DFT results

According to r2SCAN, a substitutional Pb impurity at the Ge site in Sc₃CoIn₃Ge₂ (space group P31m) (1 out of 6) has a lattice constant a of 7.104 Å, a lattice parameter c of 4.050 Å, an average distance from the dopant site to its 9 nearest neighbors of 2.982 Å and a ΔV/V (per-atom volumes) of 2.457 %.
At the r2SCAN level, FePt3Ni8 (space group P2/m) shows a lattice constant a of 5.139 Å, a cell length b of 3.629 Å and a lattice parameter c of 8.130 Å.
At the r2SCAN level, a substitutional Sb impurity at the Sn site (5-fold site) in LaNiAuSn₂ (space group Cmme) (1 out of 12) shows a lattice constant a of 6.466 Å, a cell length b of 6.492 Å, a lattice parameter c of 10.47 Å, an average distance from the dopant site to its 5 nearest neighbors of 2.761 Å and a ΔV/V (per-atom volumes) of 0.073 %.
According to PBEsol, a substitutional Ti impurity at the Mn site in MnCoPd₃Ni₃ (space group P4mm) (1 out of 4) has a lattice constant a of 3.702 Å, a lattice parameter c of 7.250 Å, an average distance from the dopant site to its 12 nearest neighbors of 2.581 Å and a ΔV/V (per-atom volumes) of 0.214 %.
At the r2SCAN level, zinc blende gallium bismuthide shows a lattice constant a of 6.354 Å, a theoretical density of 7.215 g/cm³, an avg. NN distance r_NN of 2.752 Å and a mean nearest-neighbour (NN) distance of bismuth for a coordination number of 4 of 2.752 Å.
At the r2SCAN+D3(BJ) level, a substitutional P impurity at the Se site (site 1 of 4) in HfPt₄S₂Se₈ (space group P3̄m1) (3.12% P-doped) shows a lattice constant a of 3.690 Å, a lattice parameter c of 26.94 Å, an average distance from the dopant site to its 3 nearest neighbors of 2.536 Å and a ΔV/V (per-atom volumes) of -1.569 %.
At the r2SCAN level, LaRhSn₂ (space group C2/m) shows a lattice constant a of 17.87 Å, a cell length b of 9.697 Å and a lattice parameter c of 4.684 Å.
According to HSE06, Ba5SnS6 (space group C2/m) has a lattice constant a of 7.738 Å, a cell length b of 13.41 Å, a lattice parameter c of 7.733 Å, a theoretical density of 4.381 g/cm³, an avg. NN distance r_NN of 3.104 Å and a β angle of the conventional unit cell of 109.5 °.
According to r2SCAN, a substitutional Sn impurity at the Ge site in GeCu₂O₄ (space group C2/c) (1 out of 4) has a lattice constant a of 7.953 Å, a cell length b of 7.942 Å, a lattice parameter c of 6.327 Å, an average distance from the dopant site to its 4 nearest neighbors of 1.968 Å and a ΔV/V (per-atom volumes) of 2.489 %.
According to r2SCAN, Sc₅Sn₃ (space group P6₃/mcm) has a lattice constant a of 8.424 Å and a lattice parameter c of 6.095 Å. In the lab, it shows a = 8.35, c = 6.055 Å (diffraction).
According to r2SCAN, Al₄PAsBiSb (space group Pm) has a lattice constant a of 7.234 Å, a cell length b of 4.181 Å, a lattice parameter c of 13.93 Å, a theoretical density of 4.357 g/cm³, an avg. NN distance r_NN of 2.494 Å and a β angle of the conventional unit cell of 100.0 °.
According to r2SCAN, AgCu₂ (space group Fd3̄m) has a lattice constant a of 6.876 Å.
According to r2SCAN, Be substituting for Si (site 2 of 3) in open-framework Si (Si24) (space group Cmcm) (1.67% Be) has a lattice constant a of 3.779 Å, a cell length b of 10.73 Å, a lattice parameter c of 12.74 Å, an average distance from the dopant site to its 4 nearest neighbors of 2.279 Å and a ΔV/V (per-atom volumes) of -0.815 %.
According to r2SCAN, a substitutional Zn impurity at the Ga site in V₆PtGa (space group Pm3̄) (1 out of 4) has a lattice constant a of 4.766 Å, an average distance from the dopant site to its 12 nearest neighbors of 2.673 Å and a ΔV/V (per-atom volumes) of -0.144 %.
At the r2SCAN level, Mg3Y4Sn (space group R-3m) shows a lattice constant a of 5.335 Å and a lattice parameter c of 26.16 Å.
According to r2SCAN+rVV10, 1T-palladium diselenide has a lattice constant a of 3.747 Å and a lattice parameter c of 4.918 Å.
At the r2SCAN level, a substitutional Br impurity at the S site (6-fold site) in La₃NOS₂ (space group C2/m) (1 out of 8) shows a lattice constant a of 15.87 Å, a cell length b of 4.096 Å, a lattice parameter c of 10.09 Å and a ΔV/V (per-atom volumes) of 0.488 %.
According to r2SCAN, a substitutional S impurity at the Se site in Ba₂Ag₂NiO₂Se₂ (space group I4/mmm) (1 out of 8) has a lattice constant a of 4.180 Å, a lattice parameter c of 20.30 Å, an average distance from the dopant site to its 4 nearest neighbors of 2.649 Å and a ΔV/V (per-atom volumes) of -0.602 %.
According to r2SCAN, P substituting for Se (next to 1 Hf and 2 Ti) in a sheet of HfTi2VSe8 (1 in 16) has a lattice constant a of 6.166 Å, a cell length b of 7.142 Å, a thickness excluding van der Waals radii of 3.128 Å, an average distance from the dopant site to its 3 nearest neighbors of 2.450 Å and a relative change in area per atom of -0.792 %.
At the r2SCAN level, a substitutional Zn impurity at the Ga site in AgCu₂GaS₄ (space group Pmn2₁) (1 out of 4) shows a lattice constant a of 7.578 Å, a cell length b of 6.414 Å, a lattice parameter c of 6.326 Å, an average distance from the dopant site to its 4 nearest neighbors of 2.315 Å and a ΔV/V (per-atom volumes) of -0.185 %.
According to r2SCAN, MgMoFe₄ (space group F4̄3m) (remark: doubtful) has a lattice constant a of 6.823 Å.
At the r2SCAN+D3(BJ) level, a substitutional Cl impurity at the S site (site 5 of 8) in TaNb₂WS₈ (space group R3m) (1 out of 24) shows a lattice constant a of 3.286 Å, a lattice parameter c of 72.93 Å, an average distance from the dopant site to its 3 nearest neighbors of 2.537 Å and a ΔV/V (per-atom volumes) of -0.049 %.
According to r2SCAN, Zr₅V₂C₂N₅ (space group P1) has a lattice constant a of 3.172 Å, a cell length b of 7.182 Å and a lattice parameter c of 7.785 Å.
At the r2SCAN level, TlCdCrCl₆ (space group P312) shows a lattice constant a of 6.527 Å and a lattice parameter c of 6.998 Å.
According to r2SCAN, Cd₅Zn₂Se₃Te₄ (space group R3m) has a lattice constant a of 4.415 Å and a lattice parameter c of 75.89 Å.
According to PBEsol, F substituting for O (6-fold site) in La2O3 (space group C2/m) (under -1% of biaxial strain in the (11-20) plane, 1 in 18) has a lattice constant a of 6.695 Å, a cell length b of 3.974 Å, a lattice parameter c of 5.976 Å, an average distance from the dopant site to its 6 nearest neighbors of 2.789 Å and a ΔV/V (per-atom volumes) of 0.741 %.
According to PBEsol, In substituting for Fe (site 4 of 4) in Fe13Ge3 (space group Pm-3m) (1 in 26) has a lattice constant a of 5.694 Å, an average distance from the dopant site to its 8 nearest neighbors of 2.603 Å and a ΔV/V (per-atom volumes) of 3.643 %.
At the r2SCAN level, a substitutional B impurity at the C site (site 2 of 2) in Si₈C₇Ge (space group F4̄3m) (1 out of 28) shows a lattice constant a of 9.046 Å, an average distance from the dopant site to its 4 nearest neighbors of 1.971 Å and a ΔV/V (per-atom volumes) of 0.572 %.
According to r2SCAN, Rh5PdSe8 (space group I-4m2) has a lattice constant a of 7.323 Å and a lattice parameter c of 10.36 Å.
At the r2SCAN level, a substitutional P impurity at the Se site (next to 1 Nb and 2 Ti) in a sheet of Nb₂TiSe₆ (1 out of 18) shows a lattice constant a of 3.516 Å, a cell length b of 18.39 Å, a thickness excluding van der Waals radii of 3.398 Å, an average distance from the dopant site to its 3 nearest neighbors of 2.439 Å and a relative change in area per atom of 0.078 %.
According to r2SCAN, a substitutional Ag impurity at the Pt site in Pt₂Cu₅Ge (space group Pbam) (1 out of 8) has a lattice constant a of 5.283 Å, a cell length b of 10.53 Å, a lattice parameter c of 3.729 Å, an average distance from the dopant site to its 12 nearest neighbors of 2.665 Å and a ΔV/V (per-atom volumes) of 0.600 %.
According to r2SCAN, Cu₂TlAlSe₄ (space group I4̄2m) has a lattice constant a of 5.780 Å and a lattice parameter c of 11.29 Å.